| crystal | space group | system | lab value | functional | remark | result |
|---|---|---|---|---|---|---|
| In3GaS3Se3 | R3 | - | - | r2SCAN | - | a 6.660 Å; c 17.92 Å |
| HP3-silicon(IV) sulfide | - | - | a = 5.42, c = 8.718 Å (diffraction) | r2SCAN | - | a 5.555 Å; c 8.695 Å |
| Au5Ag6Sn | Immm | (001) surface, 18.4 Å film | - | r2SCAN | doubtful | density of states within about 0.2 eV of the Fermi energy 0.295 states/eV per atom |
| Mg₄IrPtIn₂ | P6̄m2 | - | - | PET-OMAD-S (machine-learned potential) | - | cell volume per atom 19.2 A^3/atom |